{"compound": "trigonal Sb₂SeS", "space_group": "P3m1, No. 156", "method": "r²SCAN+rVV10", "calculated Eg [eV]": 0.00}
{"compound": "Rb2Pt3O4", "space_group": "Fmmm", "method": "HSE06", "calculated Eg [eV]": 2.54}
{"compound": "rhombohedral Mn₂Ni₂Ga", "space_group": "R3̄m, No. 166", "method": "r2SCAN", "calculated Eg [eV]": 0.00}
{"compound": "monoclinic lithium hexatitanate", "space_group": "C2/m, No. 12", "method": "HSE06", "calculated Eg [eV]": 4.63, "expt.": "band gap 3.52 eV (powder)"}
{"compound": "monoclinic NaLiMg₂N₂", "space_group": "P2₁/m, No. 11", "method": "HSE06", "calculated Eg [eV]": 1.94}
{"compound": "anti-Ruddlesden-Popper Sr4P2O", "space_group": "I4/mmm", "method": "r²SCAN+rVV10", "calculated Eg [eV]": 1.52}
{"compound": "half-Heusler ZrPdSn", "method": "r²SCAN+rVV10", "calculated Eg [eV]": 0.56}
{"compound": "TlBiTe2", "space_group": "R-3m", "system": "start: r²SCAN", "method": "GW (G0W0@r²SCAN)", "calculated Eg [eV]": 0.77}
{"compound": "orthorhombic potassium arsenite", "space_group": "Pbcm, No. 57", "method": "HSE06", "calculated Eg [eV]": 5.02}
{"compound": "rhombohedral Hg₃AlF₆", "space_group": "R3̄m, No. 166", "method": "G0W0 with spin-orbit coupling", "calculated Eg [eV]": 3.82}
{"compound": "rhombohedral Sc₃Ti₂C₅", "space_group": "R3̄m, No. 166", "method": "r2SCAN", "calculated Eg [eV]": 0.00}
{"compound": "orthorhombic PbMnO(BO₃)", "space_group": "Pnma, No. 62", "method": "PBEsol", "calculated Eg [eV]": 0.68}
{"compound": "SrGdPt2As2", "space_group": "P-3m1", "method": "r2SCAN", "calculated Eg [eV]": 0.00}
{"compound": "cubic Rb₃OBr", "space_group": "Pm3̄m, No. 221", "method": "DD-r²SCANH with spin-orbit coupling", "calculated Eg [eV]": 3.30}
{"compound": "tetragonal BaCrSi₂O₆", "space_group": "I4/mmm, No. 139", "method": "HSE06", "calculated Eg [eV]": 4.18}
{"compound": "tetragonal Mg₂NiRh₄PtB₂", "space_group": "P4/mbm, No. 127", "method": "r2SCAN", "calculated Eg [eV]": 0.00}